Calculated properties

1. monoclinic C5H5ClIP (space group P2_1/m, monoclinic): r²SCAN+D3(BJ) volume 16.1 Å³/atom
2. trigonal Fe2Co3Zn (space group P-3m1, trigonal): DFT (PBEsol) volume 11.0 Å³/atom
3. orthorhombic TaV2C2 (space group Cmc2_1, orthorhombic): DFT (r2SCAN) volume 10.7 Å³/atom
4. TaNb2Mo3 (space group I4/mmm), I4/mmm order with 67% unlike pairs: DFT (r2SCAN) volume 16.7 Å³/atom
5. cubic CaIn3 (space group Pm-3m, cubic): DFT-LDA volume 23.6 Å³/atom
6. tetragonal CHN: rVV10 (remark: doubtful: two programs disagree under rVV10) volume 12.4 Å³/atom
7. SrTiF6 (space group Fm-3m): DFT (r2SCAN) volume 19.7 Å³/atom
8. trigonal Pt3Pd2Cu (space group P-3m1, trigonal), at 3 GPa: DFT (PBEsol) volume 14.1 Å³/atom
9. Sr2FeWO6 (space group Fm-3m), no spin: LDA+U volume 11.3 Å³/atom; vs observed: Sr2FeWO6 (P21/c): volume = 12.57 Å³/atom (diffraction)
10. δ-GaSe: PET-OMat-S+D3(BJ) (machine-learned potential) volume 24.5 Å³/atom; vs observed: volume = 24.41 Å³/atom (diffraction)
11. tetragonal RhIn3 (space group P4_2/mnm, tetragonal), at 8 GPa: DFT (PBEsol) volume 20.1 Å³/atom
12. orthorhombic CrMoB2 (space group Amm2, orthorhombic): DFT (r2SCAN) volume 9.3 Å³/atom
13. monoclinic Ta2W3Ni (space group C2, monoclinic), at 8 GPa: hybrid DFT (HSE06) volume 15.5 Å³/atom
14. tetragonal RbCuCrTe2 (space group I-4m2, tetragonal): MACE-MPA-0 (machine-learned potential) volume 29.4 Å³/atom
15. orthorhombic Ca3LaSe4 (space group Cmmm, orthorhombic): DFT (r2SCAN) volume 26.8 Å³/atom
16. hexagonal MgAl2P2 (space group P6_3/mmc, hexagonal): AM05 volume 19.5 Å³/atom
17. orthorhombic MnFePtNi (space group Pmmm, orthorhombic), at 3 GPa: MACE-MPA-0 (machine-learned potential) volume 12.9 Å³/atom
18. trirutile-type MgBi2O6, +1% isotropic strain within the (001) plane: DFT (PBEsol) volume 13.0 Å³/atom
19. orthorhombic GaBNAs (space group Cmm2, orthorhombic): r²SCAN+D3(BJ) volume 17.6 Å³/atom
20. Hf3FeIr2 (space group P4/mmm): PET-OMat-S (machine-learned potential) volume 17.0 Å³/atom
21. Ni2Cu2Zn (space group R-3m): DFT (r2SCAN) volume 11.4 Å³/atom
22. monoclinic Sc4SeS4 (space group C2/m, monoclinic): DFT (r2SCAN) volume 20.4 Å³/atom
23. trigonal Fe7Ni2 (space group P-3m1, trigonal): DFT (PBEsol) volume 11.1 Å³/atom
24. trigonal Sr2LaFe3O9 (space group P-3m1, trigonal), +0.5% isotropic strain within the (0001) plane: SevenNet-l3i5 (machine-learned potential) volume 12.1 Å³/atom